Simulation summary

PW91 run on Cd4PTe2Br (Pmm2, #25) finished: volume = 33.7 Å^3/atom
WC run on Ag3In4 (I4/mmm) (remark: doubtful: it includes the strain energy of another functional's geometry) finished: heat of formation = 0.01 eV/atom
PBE run on InAl2F9 (P4/mmm), at 6 GPa finished: theoretical minimum vertical band gap = 5.843 eV
PET-MAD-S 1.6 (machine-learned potential) run on NbMo3N4 (P-6m2, #187) finished: lowest q = 0 optical phonon frequency ν_opt (minus sign if imaginary) = 115.0 cm⁻¹
TPSS run on GeSiO4 (P21, #4), -3.6% biaxial strain in the (100) plane finished: theoretical minimum vertical band gap = 4.074 eV
rev-vdW-DF2 run on Ge4Se3S (P-1, #2) finished: heat of formation = -0.28 eV/atom
PBEsol run on SnSi3C4 (P3m1, #156) finished: volume = 11.7 Å^3/atom
PBEsol run on LaSc2S4Br (P4/mmm, #123), +4.5% shear strain between [001] and [100] (remark: doubtful) finished: ⟨ε_∞⟩ = 6.168, polarization-averaged long-wavelength refractive index = 2.484
revPBE run on galena (PbS) (Fm-3m) finished: polycrystalline shear modulus in the Voigt-Reuss-Hill approximation = 28.90 GPa, Young's modulus (Voigt–Reuss–Hill average) = 72.47 GPa, elastic tensor component C11 = 114.1 GPa, elastic tensor component C12 = 16.53 GPa, elastic tensor component C44 = 20.07 GPa, Hill-averaged Poisson ratio = 0.254; vs measured: shear modulus = 32.6 GPa (galena, 293 K), Young's modulus = 68.95 GPa (polycrystal, PECS sintered, resonant ultrasound spectroscopy), C11 = 127 GPa (galena, single crystal, 298 K), C12 = 29.8 GPa (cubic), C44 = 24.8 GPa (cubic), Poisson's ratio = 0.27 (295 K, Voigt-Reuss-Hill average of measured elastic constants)
PBE+SOC run on Ta3NbRu4 (I4/mmm, #139) finished: average DOS within approximately ±0.2 eV of the Fermi level = 0.895 states/eV per atom
r²SCAN run on SnO2 (Fd-3m, #227) finished: volume = 28.5 Å^3/atom; vs measured: SnO2 (P42/mnm): volume = 11.97 Å³/atom (diffraction)
r²SCAN run on W2Al (P42/mnm, #136) finished: volume = 15.2 Å^3/atom
r²SCAN run on B2 PbSe (remark: doubtful) finished: average DOS within approximately ±0.2 eV of the Fermi level = 0.271 states/eV per atom
LDA run on NbSTe (R3m, #160) finished: volume = 22.0 Å^3/atom
revPBE run on TaWMo2P4 (Pmm2, #25), +0.8% biaxial strain in the (001) plane finished: average DOS within approximately ±0.2 eV of the Fermi level = 0.381 states/eV per atom
PBEsol run on MgZnSc4O8 (F-43m, #216), -1.2% uniaxial strain along [001] finished: electron band mass = 0.56 m_e
PBEsol run on LiLaBi2 (P4/nmm), +1.5% uniaxial strain along [110] finished: volume = 27.4 Å^3/atom
rev-vdW-DF2 run on CsAu2Cl3 (Cmcm) (remark: doubtful: it relaxed to a cell whose proportions differ from the given one's by over 8%) finished: heat of formation = -0.78 eV/atom
PBE run on PdNi3 (Cmmm, #65), -1% uniaxial strain along [001] finished: length of lattice vector a = 5.150 Å, b-axis length = 7.248 Å, cell length c = 2.594 Å, crystallographic density D_x = 9.689 g/cm^3, average nearest-neighbour interatomic distance = 2.574 Å, minimum first-shell coordination distance d_min of Ni = 2.574 Å
PBE run on AgIn2 (I4/mmm), at 1.5 GPa finished: theoretical E_g = 0.00 eV; vs measured: AgIn2 (C16, I4/mcm) at ambient pressure: band gap = 0 eV (a metal, no gap)
PBEsol run on Al4PAsSb2 (Cm, #8), -1% biaxial strain in the (100) plane finished: m_h* (harmonic average over directions) = 0.215 m_e, elastic strain energy = 2.212 meV atom⁻¹, direction-averaged in-plane stress σ_ip (positive for tension) = -1.382 GPa
PBEsol run on rock salt HfC (Fm-3m, #225) finished: volume = 12.2 Å^3/atom
PBE+D3(BJ) run on HfTiI8 (P2, #3), +0.5% uniaxial strain along [100] finished: length of lattice vector a = 6.924 Å, b-axis length = 8.221 Å, cell length c = 7.059 Å, crystallographic density D_x = 5.407 g/cm^3, average nearest-neighbour interatomic distance = 2.709 Å, minimum first-shell coordination distance d_min of Ti = 2.579 Å
PBE+D3(BJ) run on SnGe (Pmma), +2.25% shear strain between [100] and [010] finished: lowest q = 0 optical phonon frequency ν_opt (minus sign if imaginary) = 44.62 cm⁻¹